First-principles data

Crystal, Space group, System, Method, Remark, Result, experiment
cubic Mg₂HgPb, No. 225, -, r2SCAN+D3(BJ), -, formation energy from the elements -0.16 eV atom⁻¹, -
monoclinic LaAuSe₂, No. 12, (001)-plane biaxial strain: -3%, rMS-RPBEl, -, "strain energy per atom 9.041 meV atom⁻¹; average in-plane normal stress (+ tensile, − compressive) -1.498 GPa", -
orthorhombic ordered Si₀.₅Ge₀.₅, No. 51, -, LAK, -, E − E_ZB -13.99 meV atom⁻¹, -
tetragonal LaCoNiP₂, No. 119, (001)-plane biaxial strain: +1%, HSE12, doubtful: it relaxed to a cell whose proportions differ from the given one's by over 8%, average volume per atom 16.1 Å^3/atom, -
orthorhombic BeZnS₂, No. 31, -, r²SCAN, doubtful, hole eff. mass (directional harmonic avg.) 0.733 m_e, -
tetragonal Y₂HfIn₃, No. 123, -, WC, -, mean density of states in a window of roughly ±0.2 eV centred on E_F 0.865 states/eV per atom, -
w-BN, P63mc, -, rSCAN, -, average volume per atom 5.9 Å^3/atom, BN (F-43m): volume 5.91 Å³/atom (diffraction)
tetragonal AgBSe₂, No. 122, -, GGA-PBEsol, -, average volume per atom 18.6 Å^3/atom, -
monoclinic ordered Mg₀.₂₅Cd₀.₅Zn₀.₂₅Te, No. 8, -, r²SCAN, -, hole eff. mass (directional harmonic avg.) 0.329 m_e; maximum phonon frequency at Γ (simulation cell) 264.7 cm-1; enthalpy of mixing ΔH_mix from the Cm end members Cd₃ZnTe₄ and Mg₃ZnTe₄ 0.523 meV atom⁻¹, -
orthorhombic V₅Ru, No. 65, (100)-plane biaxial strain: -1.5%, optB88-vdW, -, mean density of states in a window of roughly ±0.2 eV centred on E_F 0.895 states/eV per atom, -
tetragonal ordered Sc₀.₅In₀.₅N, No. 141, at 7.5 GPa, PET-MAD-S 1.6 (machine-learned potential), -, "directionally averaged lattice thermal conductivity κ_L at 300 K 20.10 W/mK; phonon thermal conductivity κ_ph in the plane normal to c at 300 K 20.58 W/mK; phonon thermal conductivity along the c-axis at 300 K 19.14 W/mK; κ_l,avg (300 K, no isotope scattering) 20.12 W/mK", -
cubic SrYAl₄, No. 216, (110)-plane biaxial strain: +1%, HSE06, -, frequency of the lowest Γ-point optical mode (negative values denote imaginary frequencies) 137.8 cm-1, -
triclinic BaPtSe₆, No. 2, -, MS0, -, hole eff. mass (directional harmonic avg.) 0.888 m_e, -
tetragonal Sc₃Ni₂Zn, No. 123, -, r²SCAN, -, average volume per atom 16.5 Å^3/atom, -
rock-salt InN, -, (110)-plane biaxial strain: -0.8%, PET-OMAD-S (machine-learned potential), without LO-TO splitting, highest Γ-point phonon frequency 320 cm-1, "InN (F-43m): highest zone-centre phonon 457 cm⁻¹ (film, Raman scattering)"
monoclinic ZrV₂S₂Se₄, No. 12, -, rVV10, -, formation energy from the elements -0.94 eV atom⁻¹, -
rhombohedral BiGaF₆, No. 148, (112̄0)-plane biaxial strain: +0.5%, r²SCAN, -, "strain energy per atom 0.134 meV atom⁻¹; average in-plane normal stress (+ tensile, − compressive) 0.339 GPa", -
tetragonal Eu₄Sb₂O, No. 139, -, GGA-PBEsol, -, formation energy from the elements -1.67 eV atom⁻¹, -
cubic BaAu₅, No. 216, -, r²SCAN, -, mean density of states in a window of roughly ±0.2 eV centred on E_F 0.452 states/eV per atom; direction-averaged Drude plasma frequency 3.954 eV; ⟨ρλ⟩ (orientational average) 22.26 10⁻¹⁶ Ω m², -
orthorhombic NbMo₄Si, No. 38, [001] axis strained uniaxially by -1%, PET-OMat-S (machine-learned potential), -, frequency of the lowest Γ-point optical mode (negative values denote imaginary frequencies) 91.22 cm-1, -
tetragonal Fe₅S₄, No. 87, -, GGA-PBEsol, -, magnetic moment per atom 0.47 μB/atom, -
rhombohedral Rb₃SbTe₃, No. 160, -, LDA, -, hole eff. mass (directional harmonic avg.) 0.801 m_e, -
tetragonal Sr₂NbO₄, No. 139, at 20 GPa, HSE06, -, computed energy gap 0.00 eV, -
rhombohedral KInCl₃, No. 146, (0001)-plane biaxial strain: -1%, r²SCAN, -, "strain energy per atom 0.400 meV atom⁻¹; average in-plane normal stress (+ tensile, − compressive) -0.214 GPa", -